DFT results

| Crystal | Space group | Case | observed | Functional | Result |
|---|---|---|---|---|---|
| B2 LaMg | - | - | - | MACE-MPA-0 (machine-learned potential) | VRH shear modulus G 22.78 GPa; Young's modulus E in the Hill approximation 57.06 GPa; elastic stiffness c11 54.11 GPa; elastic stiffness c12 30.49 GPa; elastic stiffness c44 35.31 GPa; Voigt-Reuss-Hill Poisson ratio ν_VRH 0.252 |
| hexagonal gold indium oxide (AuInO2) | #194 | - | - | PET-OMAD-S (machine-learned potential) | VRH shear modulus G 38.89 GPa; Young's modulus E in the Hill approximation 106.2 GPa; elastic stiffness c11 173.2 GPa; elastic stiffness c12 77.81 GPa; elastic stiffness c13 108.4 GPa; elastic stiffness c33 325.8 GPa |
| stannite-type CdCu2SiTe4 | - | - | - | PBEsol | VRH shear modulus G 22.82 GPa; Young's modulus E in the Hill approximation 60.27 GPa; elastic stiffness c11 75.99 GPa; elastic stiffness c12 46.79 GPa; elastic stiffness c13 46.31 GPa |
| rhombohedral aluminum carbide | - | under uniaxial strain of +2.4% in the [0001] direction | - | PBEsol | VRH shear modulus G 110.3 GPa; Young's modulus E in the Hill approximation 267.0 GPa; elastic stiffness c11 327.9 GPa; elastic stiffness c12 116.8 GPa; elastic stiffness c13 45.25 GPa |
| Heusler Ga2IrLi | - | under 6 GPa | - | PET-OMAD-S (machine-learned potential) | VRH shear modulus G 36.82 GPa; Young's modulus E in the Hill approximation 102.4 GPa; elastic stiffness c11 166.1 GPa; elastic stiffness c12 151.7 GPa; elastic stiffness c44 91.09 GPa; Voigt-Reuss-Hill Poisson ratio ν_VRH 0.391 |
| CsCl-type ruthenium monosilicide | #221 | - | - | PET-OMAD-S (machine-learned potential) | VRH shear modulus G 113.6 GPa; Young's modulus E in the Hill approximation 295.8 GPa; elastic stiffness c11 455.3 GPa; elastic stiffness c12 146.8 GPa; elastic stiffness c44 92.36 GPa; maximum zone-centre vibrational frequency of the computational cell 313.3 cm⁻¹ |
| dolomite-type MgCdC2O6 | #148 | - | - | PET-OMAD-S (machine-learned potential) | VRH shear modulus G 48.00 GPa; Young's modulus E in the Hill approximation 125.2 GPa; elastic stiffness c11 220.2 GPa; elastic stiffness c12 87.45 GPa; elastic stiffness c13 69.94 GPa; elastic stiffness c33 117.6 GPa |
| tetragonal Zr2VCN2 | #107 | - | - | MACE-MPA-0 (machine-learned potential) | VRH shear modulus G 133.7 GPa; Young's modulus E in the Hill approximation 336.7 GPa; elastic stiffness c11 415.5 GPa; elastic stiffness c12 148.2 GPa; elastic stiffness c13 125.4 GPa; elastic stiffness c33 471.7 GPa |
| B2 RhBe | - | - | - | PET-OMAD-S (machine-learned potential) | VRH shear modulus G 105.0 GPa; Young's modulus E in the Hill approximation 269.8 GPa; elastic stiffness c11 370.5 GPa; elastic stiffness c12 127.0 GPa; elastic stiffness c44 95.17 GPa; Voigt-Reuss-Hill Poisson ratio ν_VRH 0.284 |
| graphite (carbon) | #194 | - | shear modulus = 9.7 GPa (graphite, polycrystal, 298 K, isotropic graphite, extrapolated to zero porosity), Young's modulus = 1000 GPa (graphite, single crystal, whisker, tensile modulus along whisker axis), C11 = 1060 GPa (graphite, single crystal, 293 K), C12 = 180 GPa (graphite, 300 K), C13 = 15 GPa (graphite, single crystal, 293 K), C33 = 36.5 GPa | rev-vdW-DF2 | VRH shear modulus G 118.5 GPa; Young's modulus E in the Hill approximation 285.3 GPa; elastic stiffness c11 1069 GPa; elastic stiffness c12 184.5 GPa; elastic stiffness c13 -4.20 GPa; elastic stiffness c33 42.94 GPa |
| tetragonal hafnium titanium nitride (HfTi2N3) | #139 | - | - | PET-OMat-S (machine-learned potential) | VRH shear modulus G 147.5 GPa; Young's modulus E in the Hill approximation 371.4 GPa; elastic stiffness c11 464.6 GPa; elastic stiffness c12 198.4 GPa; elastic stiffness c13 125.3 GPa; elastic stiffness c33 489.0 GPa |
| cubic calcium hexaboride | #221 | - | Young's modulus = 452 GPa (CaB6 type) | PBEsol | VRH shear modulus G 84.16 GPa; Young's modulus E in the Hill approximation 213.4 GPa; elastic stiffness c11 440.4 GPa; elastic stiffness c12 9.61 GPa; elastic stiffness c44 39.40 GPa; Voigt-Reuss-Hill Poisson ratio ν_VRH 0.268 |